Calculated properties

| formula | space group | case | functional | remark | result | experiment |
|---|---|---|---|---|---|---|
| Rb2TiBr4Cl2 | I4/mmm | - | r²SCAN | - | ε_s 8.0 | - |
| Mn6InGaC2 | Fm-3m | - | PBEsol | - | bulk modulus B_0 230 GPa | - |
| PbSi4C | Imm2 | uniaxial strain ε = -3.6% along [010] | HISS | - | N(E) within ~0.2 eV of E_F 0.181 states/eV per atom; strain-induced change in total energy -9.311 meV atom⁻¹; uniaxial stress (+ tensile, − compressive) -4.319 GPa | - |
| MgZn3S4 | Amm2 | - | HSE06 | - | computed minimum direct band gap 3.516 eV | Zn0.75Mg0.25S (alloy, P63mc): band gap = 3.95 eV (film, 300 K, optical transmission) |
| Ba2Rh2Zn | R-3m | - | r²SCAN+SOC | - | N(E) within ~0.2 eV of E_F 0.670 states/eV per atom | - |
| Fe3InSn2 | P6/mmm | - | MACE-MPA-0 (machine-learned potential) | not the ground state | mean atomic volume 18.1 Å3/atom | - |
| C2H3AgClN | P21/m | at a pressure of 6 GPa | rVV10 | without LO-TO splitting | highest phonon wavenumber at q = 0 (without LO–TO splitting) 3055 cm^-1 | - |
| Hg3ZnS2Te2 | Pmm2 | +1.2% (001) biaxial strain | PBEsol | - | strain-induced change in total energy 1.174 meV atom⁻¹; average in-plane normal stress (+ tensile, − compressive) 0.557 GPa | - |